## AlNbCl8 (space group Cmcm, no. 63)
r2SCAN+D4 results
volume: 27.5 Å³ per atom

## alpha-CaCr2O4
r2SCAN+U results
volume: 11.7 Å³ per atom
experiment: volume = 11.79 Å³/atom (diffraction)

## Rb2CuP (space group Cmcm)
r2SCAN+rVV10 results
volume: 28.4 Å³ per atom

## BaZr(BO3)2 (space group R-3m, no. 166)
r2SCANh results
volume: 13.1 Å³ per atom
experiment: BaZr(BO3)2 (R3c): volume = 13.07 Å³/atom (diffraction)

## FeCrVO7 (space group Cc)
GGA-PBE results
volume: 28.0 Å³ per atom

## Sc6Ni16Si7 (space group Fm-3m)
r²SCAN results
volume: 12.6 Å³ per atom

## CdSe (space group P4/nmm)
HSEsol results
volume: 24.9 Å³ per atom
experiment: CdSe (P63mc): volume = 28.05 Å³/atom (diffraction)

## K3TaS4 (space group Pnma, no. 62)
r2SCANh results
volume: 29.6 Å³ per atom
experiment: volume = 29.71 Å³/atom (293 K, diffraction)

## clinopyroxene CaFeSi2O6
GGA-PBE results
volume: 11.5 Å³ per atom
experiment: volume = 11.35 Å³/atom (diffraction)

## CsHg2Zn2Sb3 (space group P63/mmc, no. 194)
r2SCAN+rVV10 results
volume: 30.9 Å³ per atom

## MnPtO3 (space group Pnma, no. 62)
r2SCAN+rVV10 results
volume: 10.6 Å³ per atom

## Li2CoCrO4 (space group P3m1, no. 156)
r2SCAN+U results
volume: 8.4 Å³ per atom

## C15b AuBe5
GGA-PBE results
volume: 9.5 Å³ per atom
experiment: volume = 9.44 Å³/atom (diffraction)

## NaMnCrF6 (space group P-31c, no. 163)
GGA-PBE results
volume: 12.7 Å³ per atom
experiment: NaMnCrF6 (P321): volume = 12.98 Å³/atom (diffraction)

## ZrTi2Ru (space group P4/mmm, no. 123)
r²SCAN results
volume: 17.1 Å³ per atom

## WTe2 (space group R3m, no. 160)
r2SCAN+D4 results
volume: 26.1 Å³ per atom

## NiInF3 (space group Pm-3m, no. 221)
r2SCAN+U results
volume: 13.6 Å³ per atom

## CaGdCrO4 (space group Aem2)
r²SCAN results
volume: 12.1 Å³ per atom

## Mg2SnSiP4 (space group I-4)
r2SCANh results
volume: 22.8 Å³ per atom

## SrCrTeO6 (space group C2, no. 5)
r2SCAN+U results
volume: 13.6 Å³ per atom

## K6Ca(NO3)8 (space group R3m, no. 160)
r2SCANh results
volume: 15.4 Å³ per atom

## NiIr5Si4 (space group P-3m1, no. 164)
r²SCAN results
volume: 13.8 Å³ per atom

## Ca2Pd9B5 (space group P3m1, no. 156)
r²SCAN results
volume: 15.0 Å³ per atom

## O3-NaVO2
r²SCAN results
volume: 10.3 Å³ per atom